C44: theory against experiment

α-BiFeO3: calculated: PBE+D3 34.7 GPa; PBE0 28.1 GPa; hybrid DFT (HSE06) 28.5 GPa; DFT (r2SCAN) 32.7 GPa; DFT-PBEsol 35.7 GPa | lab: 40 GPa (by acoustic pump-probe spectroscopy, on a single crystal)
cubic perovskite KMgF3: calculated: SevenNet-0 (machine-learned potential) 44.07 GPa; DFT-PBE 43.92 GPa | lab: 50 GPa (298 K, ultrasonic pulse superposition); 49.83 GPa
NiO (Fm-3m): calculated: PBE0 93.3 GPa; DFT (r2SCAN) 81.6 GPa; DFT-PBEsol 53.3 GPa; hybrid DFT (HSE06) 93.3 GPa; DFT (LDA) 51.1 GPa | lab: 105 GPa (298 K, ultrasonic); 109.5 GPa (single crystal, 300 K, smoothed values from one set of single-crystal measurements); 110 GPa (298 K, experiment quoted from du Plessis et al. 1971)
B20 MnSi (P213): calculated: PET-OMat-S (machine-learned potential) 130.4 GPa; DFT (r2SCAN) 94.41 GPa; DFT-PBEsol 154.4 GPa; MACE-MPA-0 (machine-learned potential) 116.9 GPa; DFT-PBE 144.2 GPa | lab: 126.4 GPa (cubic B20, single crystal, 34 K, resonant ultrasound spectroscopy); 121.5 GPa (cubic B20, single crystal, 300 K, resonant ultrasound spectroscopy); 126 GPa (B20 cubic, 6.5 K)
face-centered cubic Pt: calculated: DFT (r2SCAN) 59.52 GPa; DFT-PBEsol 78.45 GPa; DFT-PBE 65.51 GPa; SevenNet-l3i5 (machine-learned potential) 77.66 GPa; DFT (LDA) 86.42 GPa | lab: 76.5 GPa (single crystal, 300 K); 77 GPa (extrapolated to 0 K); 76 GPa (fcc)
TmZn (Pm-3m): calculated: DFT-PBEsol 51.1 GPa; DFT-PBE 47.7 GPa; DFT (LDA) 50.2 GPa; PBE0 60.2 GPa; DFT (r2SCAN) 56.5 GPa | lab: 52.2 GPa (300 K)
cubic Mg2Sn: calculated: rVV10 29.7 GPa; hybrid DFT (HSE06) 37.7 GPa; DFT-PBEsol 31.38 GPa; PBE0 38.1 GPa; DFT (LDA) 34.5 GPa | lab: 36.6 GPa (sound velocities)
zinc-blende CuCl: calculated: hybrid DFT (HSE06) 16.9 GPa; AM05 18 GPa; DFT (r2SCAN) 13.31 GPa; PBE0 16.8 GPa; DFT (LDA) 14 GPa | lab: 13.6 GPa (single crystal, 300 K); 14.5 GPa (cubic); 15.7 GPa (cubic ZnS structure); 15.35 GPa (sphalerite)